Simulation summary

| crystal | symmetry | system | functional | remark | computed E_gap [eV] | experimental value |
|---|---|---|---|---|---|---|
| sodium tellurate | I4/mmm | - | r2SCAN+rVV10 | - | 1.9 | - |
| La4SnSe3 | I4/mmm | +0.8% uniaxial strain along [100] | HSE06 hybrid DFT | - | 0.0 | - |
| InSb | P4/nmm | - | HSE06 hybrid DFT | - | 0.0 | InSb (sphalerite, F-43m): band gap 0.17 eV (300 K, direct) |
| LaH2Br | R-3m | under an applied pressure of 1.5 GPa | LDA (VWN)+SOC | - | 2.0 | - |
| K3Ta2PO9 | P-3m1 | - | MVS | - | 3.1 | - |
| Ce6Ga2ON | Fm-3m | - | MS-PBEl | - | 0.0 | - |
| TaRu2Al | Fm-3m | on the lattice of TaCo2Al | BEEF-vdW | - | 0.0 | - |
| Sn3Si6C | Imm2 | +3% biaxial strain in the (001) plane, other dimensions held | r2SCAN meta-GGA | - | 0.0 | - |
| nickel disulfide | P-3m1 | - | r2SCAN+rVV10 | - | 0.0 | NiS2 (cubic pyrite, Pa-3): band gap 0.5 eV (optical spectroscopy) |
| HgPbSe2 | Cm | under an applied pressure of 4 GPa | PBE0-1/3 | - | 2.3 | - |
| InGa2Al3P6 | P-4m2 | under an applied pressure of 1.5 GPa | r2SCAN meta-GGA | - | 1.8 | - |
| CsKPbF6 | P312 | - | r2SCAN meta-GGA | - | 4.6 | - |
| BaAgAl2Si | Imm2 | - | HSEsol+SOC | - | 0.0 | - |
| InGa3TeSe3 | Cm | - | rVV10 | doubtful: the gap is so narrow that the bands may be crossed or inverted | 0.1 | - |
| 3R-molybdenum ditelluride | - | under an applied pressure of 6 GPa | B1WC | - | 1.1 | MoTe2 (2H) at ambient pressure: band gap 1.0 eV (bulk, approximate value) |
| VGeS4 | I4_1md | - | PBEsol+DMFT | - | 0.0 | - |
| HfAuCd2 | F-43m | - | vdW-DF3-opt2 | - | 0.0 | - |
| MnCo4Cd2In | Pmmm | lattice parameters set to MnCo4Al2In values | AM05 | - | 0.0 | - |
| InO | I4/mmm | -1% biaxial strain in the (001) plane | r2SCANh | - | 1.8 | - |
| Ga3AlN4 | P-43m | +1.6% uniaxial strain along [001] | HSE06 hybrid DFT | - | 3.6 | Al0.25Ga0.75N (alloy, amorphous): optical gap 4.1 eV (film, from transmission cutoff near 300 nm, UV-visible transmission) |
| TaAsO5 | P4/nmm | -3.6% uniaxial strain along [110] | HSE06 hybrid DFT | - | 5.7 | - |
| BaAl2SiSe6 | P1 | -1.2% biaxial strain in the (010) plane | evGW0@PBEsol | - | 3.5 | - |
| PtNi5 | P-6m2 | -1.5% equibiaxial strain in (0001) | DFT (PBEsol) | - | 0.0 | - |
| α-lithium oxide | - | - | r2SCAN+rVV10 | - | 5.7 | optical gap 6.6 eV (optical absorption) |